DFT results

| Crystal | Symmetry | Case | Method | Remark | Result | experiment |
|---|---|---|---|---|---|---|
| PbSi3Ge4 | Pm, #6 | - | PBEsol | - | lowest zone-centre optic mode frequency (negative when imaginary) 46.75 cm^-1 | - |
| Cs2Ac2SeS3 | Pm | - | PBEsol | - | E_form -1.87 eV/atom | - |
| Pd2CuSn4 | R-3m, #166 | - | PBEsol | without LO-TO splitting | highest-frequency Γ mode without LO–TO splitting 223 cm^-1 | - |
| Hg3GeO4 | P1, #1 | - | HSE06+D3(BJ) | - | compression modulus 40 GPa | - |
| Mo2Rh | Cmme, #67 | - | BLYP | - | average DOS within approximately ±0.2 eV of the Fermi level 0.799 states/eV per atom | - |
| LaSbS2F2 | Pmn21 | - | SCAN+rVV10 | - | volume 19.0 A^3/atom | - |
| FeRuB2 | Imm2, #44 | - | HSE06 | - | lowest zone-centre optic mode frequency (negative when imaginary) 235.1 cm^-1 | - |
| ZnSiSe3 | R-3, #148 | - | PBEsol | - | lowest zone-centre optic mode frequency (negative when imaginary) 56.38 cm^-1 | - |
| Ba2MgCd3Ge4 | C222, #21 | under biaxial strain of -1% in the (001) plane | vdW-DF-C09 | - | calculated E_g 0.00 eV | - |
| Tl2Ga2AlAs5 | R3m, #160 | same cell size and shape as Tl2Ga2AlSb5 | AM05 | - | average DOS within approximately ±0.2 eV of the Fermi level 0.090 states/eV per atom | - |
| Ca2AsPS6 | R3, #146 | under biaxial strain of -1% in the (0001) plane | vdW-DF3-opt2 | - | volume 23.6 A^3/atom | - |
| CsTiO6I | P312, #149 | - | MACE-MPA-0+D3(BJ) (machine-learned potential) | - | G_VRH 17.85 GPa; Young's modulus (Voigt–Reuss–Hill average) 47.66 GPa; C11 123.2 GPa; C12 65.77 GPa; C13 15.19 GPa; C33 54.69 GPa | - |
| ordered Cd0.75Hg0.25Te | R3m, #160 | +1.5% [1-100] uniaxial strain | Stillinger-Weber (force field) | - | lowest zone-centre optic mode frequency (negative when imaginary) 31.37 cm^-1 | - |
| ordered MgSe0.5Te0.5 | P3m1, #156 | under biaxial strain of -1.5% in the (0001) plane | CHGNet 0.3.0 (machine-learned potential) | - | energy relative to the unstrained structure 1.484 meV atom⁻¹; average in-plane stress (σ_xx + σ_yy)/2 (tensile > 0) -0.536 GPa | - |
| KLi2Bi | Pmmn, #59 | - | rVV10 | - | Debye temperature from elastic constants 176.2 K | - |
| Ag2TeBr6 | R-3 | - | LDA | - | volume 27.1 A^3/atom | - |
| Hf3NbCN3 | Pmmm, #47 | - | HSEsol | - | volume 11.3 A^3/atom | - |
| La2S3 | Fddd, #70 | - | PBEsol | - | theoretical density 4.035 g cm⁻³; average nearest-neighbor distance 2.836 Å; lattice parameter a 8.495 Å; b lattice parameter 11.68 Å; unit-cell parameter c 24.83 Å; mean distance d_avg of the 6 nearest atoms from the La site 2.874 Å | La2S3 (phase not stated): density 4.91 g/cm³ (hexagonal) |
| Pb2CdSeTe2 | Imm2, #44 | - | PBEsol | - | volume 29.5 A^3/atom | - |
| TiMnTe4 | P-3m1, #164 | - | r2SCAN | - | magnetic moment 0.52 μB/atom | - |
| AuInSn | Ima2, #46 | - | r2SCAN | - | theoretical density 10.42 g cm⁻³; average nearest-neighbor distance 2.957 Å; lattice parameter a 5.977 Å; b lattice parameter 6.781 Å; unit-cell parameter c 6.769 Å; mean distance d_avg of the 10 nearest atoms from the Au site 2.966 Å | - |
| Ge5SSe2Te2 | R-3m, #166 | - | PBEsol | doubtful: the gap is so narrow that the bands may be crossed or inverted | calculated min. direct gap 0.090 eV | - |
| Li3AsO4 | I-42m, #121 | - | GAM | - | E_form -1.76 eV/atom | Li3AsO4 (orthorhombic, Pmn21): formation enthalpy -1623.4 kJ/mol (298 K) |
| B1 PbS | - | under biaxial strain of +1% in the (111) plane | PET-OMAD-S (machine-learned potential) | - | volume 25.9 A^3/atom | unstrained PbS (Fm-3m): volume 25.86 Å³/atom (120 K, diffraction) |
| hexagonal Al4SiC4 | - | - | HSE06 | - | calculated min. direct gap 2.716 eV | smallest direct gap 3.2 eV (hexagonal wurtzite-type Al4SiC4, phase modulated spectroscopic ellipsometry) |
| Pb4SSe2Te | R3m, #160 | at p = 2 GPa | GFN1-xTB (tight binding) | - | volume 25.7 A^3/atom | - |
| LaZrNi2Ge2 | P-3m1, #164 | - | r2SCAN | without LO-TO splitting | highest-frequency Γ mode without LO–TO splitting 239 cm^-1 | - |
| TaNbCo2Si2 | P-4m2 | - | DD-r²SCANH+SOC | doubtful: the step to a band edge, which was taken from another method's bands, may not hold here | calculated min. direct gap 1.779 eV | - |
| TaRh2Al | P4/mmm, #123 | - | PBEsol | - | volume 14.3 A^3/atom | - |
| Ba3Mg2Cu2P4 | P-3m1, #164 | - | GW (G0W0@r²SCAN) | - | calculated min. direct gap 1.256 eV | - |
| TaPt2SSe5 | P3m1, #156 | - | r²SCAN+D3(BJ) | without LO-TO splitting | highest-frequency Γ mode without LO–TO splitting 327 cm^-1 | - |
| Mg2TiCd | P4/mmm | - | MACE-MPA-0 (machine-learned potential) | not the ground state | volume 20.0 A^3/atom | - |